Calculated properties

[LDA] YRu2SiP (I4mm), on the lattice of YFe2SiP: DOS within ~0.2 eV of EF = 0.412 states/eV per atom
[PBEsol] orthorhombic WVSiGe₃ (Amm2, orthorhombic): DOS within ~0.2 eV of EF = 0.363 states/eV per atom, polycrystalline shear modulus in the Voigt-Reuss-Hill approximation = 143.0 GPa, VRH Young's modulus = 338.7 GPa, ħω_p (directional average) = 3.750 eV, bulk resistivity × MFP, directional mean = 16.58 10⁻¹⁶ Ω m², ν_VRH = 0.184
[SCAN] TiCu2Al (Fm-3m), -1.5% uniaxial strain along [110]: DOS within ~0.2 eV of EF = 0.395 states/eV per atom, mean Fermi speed = 5.347 10⁵ m/s
[r2SCAN] hexagonal NbAgRu (P6₃/mmc, hexagonal), at the lattice parameters of NbCuAg: DOS within ~0.2 eV of EF = 1.054 states/eV per atom
[PBEsol+U] trigonal EuLaPt₂Zn₂ (P3̄m1, trigonal): DOS within ~0.2 eV of EF = 0.591 states/eV per atom, spin polarisation of the electronic states near the Fermi level = 2.17 %, largest atomic spin magnetic moment = 6.712 Bohr magnetons
[HSE12+SOC] ZrNi4Zn (F-43m): DOS within ~0.2 eV of EF = 0.368 states/eV per atom
[r2SCAN+D3(BJ)] trigonal ZrTaSnS₆ (P3m1, trigonal), at p = 1 GPa: DOS within ~0.2 eV of EF = 0.274 states/eV per atom
[LDA] Hf4SiC2P (P-6m2): DOS within ~0.2 eV of EF = 0.329 states/eV per atom
[LDA] orthorhombic ordered Sr₀.₅Ca₀.₅Mg₂InSn (Amm2, orthorhombic): DOS within ~0.2 eV of EF = 0.284 states/eV per atom
[SCAN+rVV10] rhombohedral TiF (R3̄m, rhombohedral), at p = 6 GPa: DOS within ~0.2 eV of EF = 0.303 states/eV per atom, mean Fermi speed = 1.709 10⁵ m/s
[r2SCAN] tetragonal YCuInAl₄ (P4/mmm, tetragonal): DOS within ~0.2 eV of EF = 0.338 states/eV per atom
[HSE06] tetragonal MoTi₈ (I4/mmm, tetragonal): DOS within ~0.2 eV of EF = 1.287 states/eV per atom
[HSE06] tetragonal Cu₃Zn (I4/mmm, tetragonal): DOS within ~0.2 eV of EF = 0.227 states/eV per atom, mean Fermi speed = 14.77 10⁵ m/s
[HSE06] orthorhombic ordered SrNiSi₂.₅Ge₀.₅ (Amm2, orthorhombic), at p = 2 GPa: DOS within ~0.2 eV of EF = 0.248 states/eV per atom
[r2SCAN] Zr2PdN (R-3m): DOS within ~0.2 eV of EF = 0.693 states/eV per atom, mean Fermi speed = 3.282 10⁵ m/s, ħω_p (directional average) = 4.072 eV, Drude plasma frequency for light polarized in the basal plane = 4.544 eV, bulk resistivity × MFP, directional mean = 12.03 10⁻¹⁶ Ω m², in-plane ρλ product = 9.713 10⁻¹⁶ Ω m²
[WC] B3N2As (P3m1), at 8 GPa: DOS within ~0.2 eV of EF = 0.085 states/eV per atom
[HSE06] Hf2TaVC4 (I4/mmm): DOS within ~0.2 eV of EF = 0.312 states/eV per atom
[PBEsol] monoclinic WAs₂ (C2/m, monoclinic), (001) biaxial strain, ε∥ = +1%, ε⊥ = 0: DOS within ~0.2 eV of EF = 0.405 states/eV per atom, strain energy per atom = 3.865 meV atom⁻¹, avg. in-plane stress (+ = tension) = 3.531 GPa
[r2SCAN+rVV10] L12 FePd₃ (Pm3̄m, cubic), at p = 2.5 GPa: DOS within ~0.2 eV of EF = 0.601 states/eV per atom, mean Fermi speed = 3.951 10⁵ m/s, spin polarisation of the electronic states near the Fermi level = -47.14 %, largest atomic spin magnetic moment = 3.488 Bohr magnetons; vs experiment: FePd3 (Cu3Au (L1_2) type, ordered, Pm-3m) at ambient pressure: ordered moment 3 μB (for Fe, extrapolated to 0 K, neutron diffraction and magnetization)
[revTPSS] Mg2NiAg3 (R-3m): DOS within ~0.2 eV of EF = 0.447 states/eV per atom
[PBEsol] tetragonal ZrScAg₈ (P4/m, tetragonal): DOS within ~0.2 eV of EF = 0.231 states/eV per atom
[LDA] cubic TiPtCu₄ (F4̄3m, cubic): DOS within ~0.2 eV of EF = 0.415 states/eV per atom
[rVV10] rhombohedral AuSn₂ (R3̄m, rhombohedral), +1.5% shear, axes [112̄0] and [0001]: DOS within ~0.2 eV of EF = 0.505 states/eV per atom, mean Fermi speed = 9.381 10⁵ m/s
[LDA] tetragonal Y₂MgAl (P4/mmm, tetragonal): DOS within ~0.2 eV of EF = 0.699 states/eV per atom, mean Fermi speed = 2.827 10⁵ m/s
[GFN1-xTB (tight binding)] trigonal PtMo₂S₃Se₃ (P3m1, trigonal) (remark: doubtful: it relaxed to a cell whose proportions differ from the given one's by over 8%): DOS within ~0.2 eV of EF = 0.487 states/eV per atom
[BEEF-vdW] monoclinic Zn₈AgAu (P2/m, monoclinic), at the lattice parameters of Ni₈AgAu: DOS within ~0.2 eV of EF = 0.268 states/eV per atom
[r2SCAN+SOC] cubic Nb₃Rh (Pm3̄n, cubic), +1% uniaxial deformation along [110]: DOS within ~0.2 eV of EF = 0.659 states/eV per atom, strain energy per atom = 1.161 meV atom⁻¹, uniaxial normal stress (compression negative) = 2.144 GPa
[r2SCAN] WC-type NbN (P-6m2), -3% biaxial strain in the (10-10) plane: DOS within ~0.2 eV of EF = 0.095 states/eV per atom, ħω_p (directional average) = 2.113 eV, bulk resistivity × MFP, directional mean = 49.95 10⁻¹⁶ Ω m², strain energy per atom = 48.58 meV atom⁻¹, avg. in-plane stress (+ = tension) = -25.13 GPa; vs experiment: NbN (Fm-3m): plasma energy 8.89 eV (film, Drude-Lorentz fit to a published dielectric function)
[BEEF-vdW] Heusler ScPd₂In, at the lattice parameters of TiPd₂In: DOS within ~0.2 eV of EF = 0.516 states/eV per atom, mean Fermi speed = 6.217 10⁵ m/s
[r2SCAN+rVV10] rhombohedral Co₃Si₂ (R3̄m, rhombohedral): DOS within ~0.2 eV of EF = 0.599 states/eV per atom, spin polarisation of the electronic states near the Fermi level = -55.45 %, largest atomic spin magnetic moment = 0.600 Bohr magnetons
[AM05] monoclinic LaAuAl (C2/m, monoclinic): DOS within ~0.2 eV of EF = 0.615 states/eV per atom
[BEEF-vdW] cubic TiNiIrAl (F4̄3m, cubic), at p = 8 GPa: DOS within ~0.2 eV of EF = 0.734 states/eV per atom, mean Fermi speed = 3.337 10⁵ m/s